Calculated properties

GLLB-SC predicts that gallium mononitride (GaN) (+3% biaxial (11-20) strain at constant perpendicular cell length) has a calculated bandgap energy of 2.49 eV. In the lab, unstrained GaN (P63mc) shows a band gap of 3.34 eV.